PbSe2O5 in P21/c was studied in r2SCAN, where its calculated smallest direct gap equals 3.653 eV.

Within HSE06@PBE, beta-gallium nitride ([111] axis strained uniaxially by +0.75%) is found to have a calculated smallest direct gap of 2.685 eV. When unstrained GaN (β, F-43m) is measured, the band gap is 3.23 eV (300 K, direct).

Within GW (G0W0 from PBE), half-Heusler HfNiPb is found to have a calculated smallest direct gap of 1.839 eV.

Within PBE0@PBE, cubic lithium sulfide (under biaxial strain of +3.6% in the (110) plane, other dimensions fixed) is found to have a calculated smallest direct gap of 5.488 eV.

Sb2WO6 in #41 was studied in PBE0@PBE, where its calculated smallest direct gap equals 2.984 eV. Measurements on Sb2WO6 (P-1) find a band gap of 2.42 eV (nanostructure, UV-vis absorption edge of a suspension).

Within PBEsol, GeSi2O6 in #21 ([001] axis strained uniaxially by +3%) is found to have a calculated smallest direct gap of 4.236 eV.

A 2D slab of hafnium oxide was studied in HSEsol, where its calculated smallest direct gap equals 6.717 eV.

hafnium carbide in #186 was studied in HSE06@PBE, where its calculated smallest direct gap equals 1.582 eV.

InAlN2 in #166 was studied in PBE, where its calculated smallest direct gap equals 2.075 eV. Experiment gives Al0.5In0.5N (alloy, wurtzite, P63mc) an optical gap of 2.56 eV (film, sputtered on sapphire, degenerate n-type 10^20-10^21 cm-3, Burstein-Moss shifted).

Within HSE06, Bi4O3S3 in #10 is found to have a calculated smallest direct gap of 1.215 eV.

Within HSE06@PBE, MgSnO2 in #74 ([010] axis strained uniaxially by -2.4%) is found to have a calculated smallest direct gap of 2.361 eV.

3R-molybdenum ditelluride in #160 was studied in LAK, where its calculated smallest direct gap equals 1.233 eV. As measured, MoTe2 (P63/mmc) has a smallest direct gap of 1.06 eV (roughly, as the A exciton's energy, at an unstated temperature, by spectroscopic ellipsometry, on exfoliated multilayer flakes).

Within rev-vdW-DF2, a sheet of GeS is found to have a calculated smallest direct gap of 1.781 eV.

Within HSE06@PBE, LaTaN2O in #69 ([010] axis strained uniaxially by -2%) is found to have a calculated smallest direct gap of 1.941 eV. Experiment gives unstrained LaTaN2O (alloy, Imma) a band gap of 2.0 eV (optical measurement).

NaCl-type calcium selenide was studied in GW (G0W0 from PBE), where its calculated smallest direct gap equals 4.593 eV. In experiments on CaSe (Fm-3m), the smallest direct gap is 4.9 eV.

Na2HPO4 in P21 (+1% uniaxial strain along [010]) was studied in HSE06@PBE, where its calculated smallest direct gap equals 6.862 eV.